DFT results

Q: What does rev-vdW-DF2 give for monoclinic Sn$_{2}$MnO$_{2}$Cl$_{2}$ in C2/m (spins up-up-down)?
A: The largest spin moment on one atom is 4.362 μB and the energy relative to the parallel start is -19.84 meV per Mn atom.

Task: estimate the LDA result for orthorhombic Hg$_{2}$CdS$_{2}$Se in Cmc2$_{1}$ (at 1.5 GPa).
Answer: calculated band gap 0.00 eV

Task: estimate the rev-vdW-DF2 result for hexagonal MnTe$_{2}$ in P6$_{3}$mc.
Answer: density of states within about 0.2 eV of the Fermi level 0.720 states/eV per atom, spin polarisation near the Fermi level -19.88 % and largest spin moment on one atom 2.906 μB
When MnTe2 (Pa-3) is measured, the ordered moment is 4.28 μB (for Mn, at 4 K).

Task: estimate the r2SCAN+D3(BJ) result for orthorhombic ordered NbW$_{0.5}$Mo$_{0.5}$Se$_{4}$ in Pmm2 (+0.75% uniaxial strain along [100]).
Answer: longest distance from Nb to its first shell of neighbours 2.582 Å and mean transverse strain -0.147 %

Task: estimate the r2SCAN0 result for beta-TaNO.
Answer: calculated band gap 4.18 eV
Experiment gives it a band gap of 2.5 eV.

Q: What does rev-vdW-DF2 give for monoclinic Au$_{2}$PdF$_{5}$ in C2/m (remark: doubtful)?
A: The density of states within about 0.2 eV of the Fermi level is 0.389 states/eV per atom.

Task: estimate the r²SCAN result for rhombohedral Al$_{2}$LuLaO$_{6}$ in R32.
Answer: volume 10.4 Å³ per atom

Task: estimate the GGA-PBEsol result for orthorhombic ordered CaCd$_{0.5}$Zn$_{0.5}$Se$_{2}$ in Fmm2.
Answer: volume 29.5 Å³ per atom

Task: estimate the GGA-PBEsol result for tetragonal MnCa$_{2}$O$_{4}$ in I4/mmm (remark: not the ground state).
Answer: calculated band gap 0.00 eV

Task: estimate the GGA-PBEsol result for trigonal Cr$_{4}$Ge$_{2}$CN in P$\bar{3}$m1 (spins ferromagnetic).
Answer: magnetic moment 0.12 μB per atom

Q: What does HSE06 give for tetragonal LuSr$_{2}$O$_{3}$F in P4/nmm (on the lattice of Sr2ScO3F)?
A: The mean distance to the nearest neighbour is 2.194 Å and the mean distance from the Lu site to its 5 nearest neighbours is 2.075 Å.

Q: What does GGA-PBEsol give for HfPt2Ni in I4/mmm?
A: The bulk modulus is 236 GPa.

Task: estimate the MACE-MPA-0 (machine-learned potential) result for β-U$_{3}$O$_{8}$.
Answer: energy relative to the Cmmm structure 4.60 meV/atom

Q: What does r2SCAN+D3(BJ) give for orthorhombic B$_{4}$N$_{2}$PAs in Pmm2?
A: The median energy of the optical transitions is 3.566 eV.

Task: estimate the HSE06 result for tetragonal SrTe$_{3}$ in P$\bar{4}$2$_{1}$m (at 2 GPa).
Answer: volume 31.3 Å³ per atom

Task: estimate the GFN1-xTB (tight binding) result for hexagonal diamond (C).
Answer: calculated smallest direct gap 5.725 eV
Measurements on C (diamond, Fd-3m) find a smallest direct gap of 7.02 eV (single crystal, 295 K, reflectance).

Task: estimate the BLYP result for monoclinic Zn$_{4}$Cu$_{4}$ScYSr$_{2}$ in C2/m (on the lattice of Sr2YScAu4Zn4).
Answer: density of states within about 0.4 eV of the Fermi level 0.752 states/eV per atom

Task: estimate the r²SCAN result for monoclinic VMo$_{2}$WO$_{8}$ in P2/m.
Answer: lattice constant a 4.845 Å, lattice constant b 2.732 Å, lattice constant c 9.678 Å, density 7.188 g/cm³, mean distance to the nearest neighbour 1.945 Å and β of the conventional cell 90.37 °

Q: What does HSEsol+SOC give for Ta2W3Nb2 in R-3m?
A: The volume is 16.5 Å³ per atom.

Q: What does PBEsol+DMFT give for rhombohedral NbHf$_{3}$C$_{2}$N$_{2}$ in R$\bar{3}$m?
A: The largest lasting moment of a d shell in the paramagnet is 0.062 μB, the largest instantaneous moment of a d shell is 1.657 μB and the mass enhancement of the quasiparticles is 1.021.

Q: What does GGA-PBEsol give for PtPd in Pmmn?
A: The calculated band gap is 0.00 eV.

Q: What does r²SCAN give for tetragonal Co$_{5}$NbTi$_{4}$ in P4/mmm (at 4 GPa) (remark: doubtful)?
A: The density of states within about 0.2 eV of the Fermi level is 0.724 states/eV per atom and the largest spin moment on one atom is 1.230 μB.

Q: What does OFR2 give for tetragonal FeMg$_{7}$O$_{8}$ in P4/mmm?
A: The density of states within about 0.4 eV of the Fermi level is 0.168 states/eV per atom, the spin polarisation near the Fermi level is -91.78 % and the largest spin moment on one atom is 3.542 μB.

Q: What does GGA-PBEsol give for rhombohedral HfMg$_{2}$PO$_{6}$ in R3?
A: The formation energy is -2.58 eV per atom.

Q: What does GGA-PBEsol give for Ag5F4Br in I4/m?
A: The density of states within about 0.2 eV of the Fermi level is 0.194 states/eV per atom.

Task: estimate the TPSS result for tetragonal Fe$_{5}$Ta$_{4}$Ge in P4/mmm (on the lattice of V4Fe5Ge).
Answer: density of states within about 0.2 eV of the Fermi level 0.651 states/eV per atom, spin polarisation near the Fermi level 65.54 % and largest spin moment on one atom 1.061 μB

Q: What does r²SCAN give for rhombohedral IrIn$_{3}$O$_{6}$ in R$\bar{3}$?
A: The volume is 12.8 Å³ per atom.

Q: What does GGA-PBEsol give for NaScS2 in R-3m (-1.5% uniaxial strain along [11-20])?
A: The lowest optical phonon at the zone centre (negative if imaginary) is 143.8 cm⁻¹, the mean electronic relative permittivity is 6.314 and the long-wavelength refractive index (mean over directions) is 2.513.

Task: estimate the GGA-PBEsol result for monoclinic RuZr$_{4}$Si$_{4}$ in C2/m.
Answer: calculated band gap 0.00 eV

Task: estimate the r2SCAN+D3(BJ) result for CH8AsN3O4 in P21/c (at 8 GPa).
Answer: volume 7.3 Å³ per atom
Experiment gives CH8AsN3O4 (P21/c) at ambient pressure a volume of 9.58 Å³/atom (295 K, diffraction).

Task: estimate the HSE06 result for Cd2Mg4S5Se in P3m1.
Answer: calculated smallest direct gap 2.274 eV

Q: What does PET-OMat-S (machine-learned potential) give for trigonal MoNbSi$_{2}$C$_{4}$ in P3m1 (P3m1 order with 10% unlike pairs)?
A: The formation energy is 0.12 eV per atom.